r2SCAN+SOC predicts that SiGe (space group No. 69) has an average volume per atom of 22.6 Å³ per atom.

hybrid DFT (HSE06) gives Pb2TiZrO6 (space group No. 25) an average volume per atom of 13.9 Å³ per atom.

r2SCAN+rVV10 predicts that LaCu2InO4 (space group No. 164) has an average volume per atom of 15.9 Å³ per atom.

DFT (r2SCAN) predicts that Lu2C3N6 (space group No. 155) has an average volume per atom of 15.2 Å³ per atom. In the lab, Lu2C3N6 (R32) shows a volume of 15.16 Å³/atom (293 K, diffraction).

DFT (r2SCAN) gives BaYNO (space group No. 29) an average volume per atom of 21.0 Å³ per atom.

DFT (PBEsol) gives Mg2YSc3Pd6 (space group I4mm) an average volume per atom of 17.4 Å³ per atom.

rVV10 gives Zr3TiS8 (space group No. 166) an average volume per atom of 22.8 Å³ per atom.

PET-OMat-S (machine-learned potential) predicts that bcc elemental sodium has an average volume per atom of 36.9 Å³ per atom. Experimentally, it has a volume of 37.98 Å³/atom (78 K, diffraction).

SevenNet-0 (machine-learned potential) gives CoCuAgAl2 (space group Cmcm) an average volume per atom of 14.4 Å³ per atom.

SevenNet-l3i5 (machine-learned potential) gives La3SiC2O9F3 (space group No. 38) an average volume per atom of 13.3 Å³ per atom.

PET-OMat-S (machine-learned potential) predicts that V2HfMoO8 (space group No. 35) (remark: doubtful: it relaxed to a cell whose proportions differ from the given one's by over 8%) has an average volume per atom of 11.3 Å³ per atom.

DFT (r2SCAN) predicts that chromium dinitride (space group No. 187) has an average volume per atom of 7.8 Å³ per atom.

PET-OMat-S (machine-learned potential) predicts that Zr4Co3NiSi4 (space group Pm) has an average volume per atom of 14.9 Å³ per atom.

EAM (force field) predicts that Co3Pt3Ni2 (space group Immm) has an average volume per atom of 12.2 Å³ per atom.

DFT (PBEsol) predicts that MgNiH3 (space group No. 221) has an average volume per atom of 7.3 Å³ per atom.

DFT (r2SCAN) predicts that PtSn4-type IrSn4 has an average volume per atom of 23.2 Å³ per atom. As measured, IrSn4 (I41/acd) has a volume of 22.66 Å³/atom (diffraction).

DFT (r2SCAN) gives Ti3Mo2Pt (space group No. 123) an average volume per atom of 15.6 Å³ per atom.

DFT (PBEsol) gives ZrAu2Al (space group No. 225) an average volume per atom of 17.7 Å³ per atom.

DFT (PBEsol) predicts that Co4AgAl5 (space group No. 123) has an average volume per atom of 12.2 Å³ per atom.

DFT (LDA) predicts that Ag2CuNTe4 (space group No. 113) has an average volume per atom of 24.0 Å³ per atom.

DFT (PBEsol) predicts that Hf3NbCN2 (space group Imm2) has an average volume per atom of 13.0 Å³ per atom.

SOGGA predicts that Sc6As5Se (space group C2/m) has an average volume per atom of 19.7 Å³ per atom.

BEEF-vdW gives Li3Ba3SbBi2 (space group No. 189) an average volume per atom of 34.0 Å³ per atom.

DFT (r2SCAN) predicts that lithium hexafluorostannate (space group No. 12) has an average volume per atom of 10.6 Å³ per atom.

DFT (r2SCAN) predicts that Sr6AgPt (space group No. 148) has an average volume per atom of 45.3 Å³ per atom.

PET-MAD-S 1.6+D3(BJ) (machine-learned potential) predicts that NaBaSrO6At (space group No. 216) has an average volume per atom of 14.6 Å³ per atom.

PET-OMAD-S (machine-learned potential) predicts that Ga4AlN2As3 (space group No. 160) has an average volume per atom of 17.6 Å³ per atom.

DFT (r2SCAN) gives rhombohedral BaCeO3 (space group R-3c) an average volume per atom of 17.1 Å³ per atom. As measured, it has a volume of 17.32 Å³/atom (diffraction).

DFT (PBEsol) gives Fe6Co6NiPd (space group No. 38) an average volume per atom of 11.2 Å³ per atom.

rVV10 gives Mo2SeTe3 (space group P2/m) an average volume per atom of 25.3 Å³ per atom.

PBEsol+D3(BJ) gives MgCuAgI4 (space group No. 82) an average volume per atom of 31.5 Å³ per atom.

PET-OMat-S (machine-learned potential) gives arsenic monoselenide (space group No. 225) an average volume per atom of 21.8 Å³ per atom. As measured, AsSe (P21/c) has a volume of 26.61 Å³/atom (diffraction).